Calculated properties

Within PET-OMat-S (machine-learned potential), Re$_3$Ru (Imm2, no. 44) (uniaxially strained by -2.4% along [001]) is found to have a volume of 14.6 Å^3/atom.
γ-glycine (C$_2$H$_5$NO$_2$) (P3$_1$, no. 144) was studied in r²SCAN+D3(BJ), where its volume equals 7.5 Å^3/atom. Experimentally, it has a volume of 7.78 Å³/atom (153 K, diffraction).
Within DFT (r2SCAN), GaPbSiY (P4/mmm, no. 123) is found to have a volume of 22.2 Å^3/atom.
Within DFT-PBEsol, AgGaCl3Br (P1) is found to have a volume of 29.3 Å^3/atom.
LaIrGe2 (Cmcm) was studied in hybrid DFT (HSE06), where its volume equals 20.7 Å^3/atom.
Within DFT (r2SCAN), Cd$_2$HgTe$_3$ (I4/mmm, no. 139) is found to have a volume of 28.3 Å^3/atom.
Sr2Mn2CP2 (C2/m) was studied in MACE-MPA-0 (machine-learned potential), where its volume equals 18.1 Å^3/atom.
Br$_6$C$_4$ (C2/m, no. 12) was studied in DFT (LDA), where its volume equals 28.5 Å^3/atom.
Within r²SCAN+D3(BJ), BiInS$_3$Sb$_2$Te$_3$ (Pm, no. 6) is found to have a volume of 28.8 Å^3/atom.
ordered Sr$_2$Sn$_{0.75}$Ge$_{0.25}$P$_2$ (P1, no. 1) was studied in PET-OMat-S (machine-learned potential), where its volume equals 27.9 Å^3/atom.
AgAlMgSe$_3$ (Cm, no. 8) was studied in hybrid DFT (HSE06), where its volume equals 25.3 Å^3/atom.
AgCNTe (Pnnm, no. 58) was studied in DFT (r2SCAN), where its volume equals 25.8 Å^3/atom.
Within PET-OMat-S (machine-learned potential), Ta$_5$W$_4$ (I4/mmm, no. 139) is found to have a volume of 17.2 Å^3/atom.
Within PET-OMat-S (machine-learned potential), Ca2CoPdZn (Imm2) is found to have a volume of 20.4 Å^3/atom.
α-carbon monoxide (2 GPa) was studied in rev-vdW-DF2, where its volume equals 16.4 Å^3/atom.
CV$_2$ (P$\bar{3}$m1, no. 164) (uniaxially strained by +2.4% along [0001]) was studied in hybrid DFT (HSE06), where its volume equals 10.6 Å^3/atom. Experimentally, unstrained CV2 (Pbcn) has a volume of 10.99 Å³/atom (diffraction).
Within CHGNet 0.3.0 (machine-learned potential), Zr4SiN5 (R-3m) (at 2 GPa) is found to have a volume of 11.3 Å^3/atom.
AlCu$_6$Sn (P$\bar{6}$m2, no. 187) was studied in DFT (r2SCAN), where its volume equals 13.1 Å^3/atom.
Within DFT (r2SCAN), CoFe$_2$ (P$\bar{3}$m1, no. 164) (under biaxial strain of +2.4% in the (0001) plane) is found to have a volume of 11.9 Å^3/atom.
Within DFT-PBEsol, HgMg$_5$S$_4$Se$_2$ (P3m1, no. 156) is found to have a volume of 24.2 Å^3/atom.
AlCoNbPt (F$\bar{4}$3m, no. 216) was studied in MACE-MPA-0 (machine-learned potential), where its volume equals 14.7 Å^3/atom.
Within EAM (force field), Cu$_2$NiTi (F$\bar{4}$3m, no. 216) is found to have a volume of 13.4 Å^3/atom.
Within rigid-ion Morse (force field), ordered Ge$_{0.5}$Si$_{0.5}$O$_2$ (I4$_1$md, no. 109) (under biaxial strain of +3% in the (001) plane) is found to have a volume of 9.3 Å^3/atom.
ordered LaTa$_{0.5}$Nb$_{0.5}$N$_2$O (Pm, no. 6) was studied in DFT-PBEsol, where its volume equals 13.1 Å^3/atom.